{"formula": "AlNaRb₂F₆", "sg": "No. 164", "xc": "SevenNet-l3i5 (machine-learned potential)", "remark": "without LO-TO splitting", "maximum zone-center phonon frequency (no LO-TO splitting) [cm⁻¹]": 568}
{"formula": "Be₃Cd₃S₂Se₄", "sg": "No. 156", "xc": "r2SCAN+D3(BJ)-ATM", "remark": "without LO-TO splitting", "maximum zone-center phonon frequency (no LO-TO splitting) [cm⁻¹]": 606}
{"formula": "SeO₂ (selenious anhydride)", "sg": "No. 135", "case": "+1.5% shear strain between [110] and [001]", "xc": "rVV10", "remark": "without LO-TO splitting", "maximum zone-center phonon frequency (no LO-TO splitting) [cm⁻¹]": 867}
{"formula": "Li2HfCl6", "sg": "R-3", "xc": "DFT (LDA)", "remark": "without LO-TO splitting", "maximum zone-center phonon frequency (no LO-TO splitting) [cm⁻¹]": 342}
{"formula": "MoTi₅C₃N₃", "sg": "No. 156", "xc": "PET-MAD-S 1.6 (machine-learned potential)", "remark": "without LO-TO splitting", "maximum zone-center phonon frequency (no LO-TO splitting) [cm⁻¹]": 660}
{"formula": "BeRb₂Cs₂AsP", "sg": "No. 160", "case": "+0.75% biaxial strain in the (0001) plane", "xc": "DFT-r2SCAN", "remark": "without LO-TO splitting", "maximum zone-center phonon frequency (no LO-TO splitting) [cm⁻¹]": 827}
{"formula": "GaNbO₄ (gallium orthoniobate)", "sg": "No. 216", "xc": "r2SCAN+D3(BJ)", "remark": "without LO-TO splitting", "maximum zone-center phonon frequency (no LO-TO splitting) [cm⁻¹]": 1036}
{"formula": "Zn₂MgCdTe₄", "sg": "No. 82", "xc": "DFT-r2SCAN", "remark": "without LO-TO splitting", "maximum zone-center phonon frequency (no LO-TO splitting) [cm⁻¹]": 248}
{"formula": "B20 ruthenium monosilicide", "case": "-3% biaxial strain in the (111) plane, other dimensions held", "xc": "DFT-PBEsol", "remark": "without LO-TO splitting", "maximum zone-center phonon frequency (no LO-TO splitting) [cm⁻¹]": 486}
{"formula": "La₂SSeH₂", "sg": "No. 164", "case": "on the lattice of Y2SSeH2", "xc": "DFT-PBEsol", "remark": "without LO-TO splitting", "maximum zone-center phonon frequency (no LO-TO splitting) [cm⁻¹]": 1372}
{"formula": "ZnMg₃O₄", "sg": "No. 187", "xc": "DFT-PBEsol", "remark": "without LO-TO splitting", "maximum zone-center phonon frequency (no LO-TO splitting) [cm⁻¹]": 573}
{"formula": "MoB₂ (molybdenum diboride)", "sg": "No. 59", "xc": "DFT-PBEsol", "remark": "without LO-TO splitting", "maximum zone-center phonon frequency (no LO-TO splitting) [cm⁻¹]": 770}
{"formula": "AlIn₃PAs₃", "sg": "No. 160", "case": "-3% uniaxial strain along [1-100]", "xc": "DFT-r2SCAN", "remark": "without LO-TO splitting", "maximum zone-center phonon frequency (no LO-TO splitting) [cm⁻¹]": 366}
{"formula": "Ni₂PtPdGeSi", "sg": "No. 99", "case": "-2.4% uniaxial strain along [110], other dimensions held", "xc": "DFT-r2SCAN", "remark": "without LO-TO splitting", "maximum zone-center phonon frequency (no LO-TO splitting) [cm⁻¹]": 426}
{"formula": "Ag₅Ni₂", "sg": "No. 12", "xc": "PET-OMat-S (machine-learned potential)", "remark": "without LO-TO splitting", "maximum zone-center phonon frequency (no LO-TO splitting) [cm⁻¹]": 185}
{"formula": "Zn₂Mg₂S₃Te", "sg": "No. 38", "case": "at 4 GPa", "xc": "DFT-PBEsol", "remark": "without LO-TO splitting", "maximum zone-center phonon frequency (no LO-TO splitting) [cm⁻¹]": 420}
{"formula": "α-PbF2", "sg": "Pnma", "xc": "DFT-r2SCAN", "remark": "without LO-TO splitting", "maximum zone-center phonon frequency (no LO-TO splitting) [cm⁻¹]": 357, "expt.": "PbF2 (Fm-3m): highest zone-centre phonon 257 cm⁻¹ (300 K, Raman scattering)"}
{"formula": "Ga2Al3P4As", "sg": "Imm2", "case": "at 2 GPa", "xc": "PET-OMAD-S (machine-learned potential)", "remark": "without LO-TO splitting", "maximum zone-center phonon frequency (no LO-TO splitting) [cm⁻¹]": 465}
{"formula": "TaAu₃SeTe₃", "sg": "No. 160", "xc": "optB88-vdW", "remark": "without LO-TO splitting", "maximum zone-center phonon frequency (no LO-TO splitting) [cm⁻¹]": 229}
{"formula": "K₄SeSO₆", "sg": "No. 156", "case": "-1% biaxial strain in the (0001) plane", "xc": "r2SCAN+D3(BJ)", "remark": "without LO-TO splitting", "maximum zone-center phonon frequency (no LO-TO splitting) [cm⁻¹]": 974}
{"formula": "Cd₂PbRb₂S₄", "sg": "No. 12", "xc": "HISS", "remark": "without LO-TO splitting", "maximum zone-center phonon frequency (no LO-TO splitting) [cm⁻¹]": 303}
{"formula": "MgC₂ (magnesium dicarbide)", "sg": "No. 12", "xc": "vdW-DF3-opt1", "remark": "without LO-TO splitting", "maximum zone-center phonon frequency (no LO-TO splitting) [cm⁻¹]": 1908}
{"formula": "NaRa2O6Br", "sg": "Fm-3m", "case": "-0.5% biaxial strain in the (001) plane", "xc": "PET-MAD-S 1.6+D3(BJ) (machine-learned potential)", "remark": "without LO-TO splitting", "maximum zone-center phonon frequency (no LO-TO splitting) [cm⁻¹]": 681}
{"formula": "AlGa₄ScSb₆", "sg": "No. 156", "xc": "PET-OMAD-S (machine-learned potential)", "remark": "without LO-TO splitting", "maximum zone-center phonon frequency (no LO-TO splitting) [cm⁻¹]": 313}